DFT results

MACE-MPA-0 (machine-learned potential) gives B1 yttrium monoselenide (biaxially strained by -2.4% in the (001) plane) (remark: without LO-TO splitting) a highest phonon wavenumber at q = 0 (without LO–TO splitting) of 201 cm-1.
MACE-MPA-0 (machine-learned potential) predicts that titanium nitride (remark: without LO-TO splitting) has a highest phonon wavenumber at q = 0 (without LO–TO splitting) of 448 cm-1.
PET-MAD-S 1.6 (machine-learned potential) predicts that Hf2ZrC2N in P3m1 (remark: without LO-TO splitting) has a highest phonon wavenumber at q = 0 (without LO–TO splitting) of 635 cm-1.
PBE predicts that InGaSb2 in P3m1 (-3% uniaxial strain along [11-20]) (remark: without LO-TO splitting) has a highest phonon wavenumber at q = 0 (without LO–TO splitting) of 202 cm-1.
PBEsol gives CuAl4 in Ccce, #68 (remark: without LO-TO splitting) a highest phonon wavenumber at q = 0 (without LO–TO splitting) of 339 cm-1.
As measured, GaS (3R rhombohedral R-3m) has a highest zone-centre phonon of 362 cm⁻¹ (film, Raman). PBE+D3(BJ) predicts that gallium(II) sulfide in R-3m, #166 (biaxially strained by -1.2% in the (0001) plane) (remark: without LO-TO splitting) has a highest phonon wavenumber at q = 0 (without LO–TO splitting) of 376 cm-1.
When unstrained Te (P3221) is measured, the highest zone-centre phonon is 142 cm⁻¹ (Raman). PBE predicts that trigonal tellurium in P3_221, #154 (+3.6% strain along the [0001] axis, no transverse cell relaxation) (remark: without LO-TO splitting) has a highest phonon wavenumber at q = 0 (without LO–TO splitting) of 125 cm-1.
PET-OMAD-S (machine-learned potential) predicts that TiW in Cmmm, #65 (+3% biaxial strain in (010), no Poisson relaxation) (remark: without LO-TO splitting) has a highest phonon wavenumber at q = 0 (without LO–TO splitting) of 199 cm-1.
Stillinger-Weber (force field) gives a sheet of WSSe (-1.6% biaxial strain in its plane) (remark: without LO-TO splitting) a highest phonon wavenumber at q = 0 (without LO–TO splitting) of 482 cm-1.
PET-OMAD-S (machine-learned potential) gives monoclinic sodium hydroxide in P2_1/m, #11 (+1.5% axial strain in the [010] direction) (remark: without LO-TO splitting) a highest phonon wavenumber at q = 0 (without LO–TO splitting) of 3663 cm-1.
PBEsol gives LiBGeO4 in I-4 (remark: without LO-TO splitting) a highest phonon wavenumber at q = 0 (without LO–TO splitting) of 922 cm-1.
PET-MAD-S 1.6 (machine-learned potential) gives Na6CS in Pmmm, #47 (remark: without LO-TO splitting) a highest phonon wavenumber at q = 0 (without LO–TO splitting) of 344 cm-1.
MACE-MPA-0 (machine-learned potential) predicts that ordered AlP0.5Sb0.5 in R3m, #160 (remark: without LO-TO splitting) has a highest phonon wavenumber at q = 0 (without LO–TO splitting) of 408 cm-1.
PET-OMat-S+D3(BJ) (machine-learned potential) predicts that BeZnSe2 in P3m1, #156 (shear strain of +3% between the [0001] and [11-20] directions) (remark: without LO-TO splitting) has a highest phonon wavenumber at q = 0 (without LO–TO splitting) of 517 cm-1.
rev-vdW-DF2 predicts that CdZnTe2 in P-4m2 (remark: without LO-TO splitting) has a highest phonon wavenumber at q = 0 (without LO–TO splitting) of 147 cm-1.
PBEsol predicts that ordered MgSe0.75Te0.25 in P3m1, #156 (+0.8% axial strain in the [1-100] direction) (remark: without LO-TO splitting) has a highest phonon wavenumber at q = 0 (without LO–TO splitting) of 315 cm-1.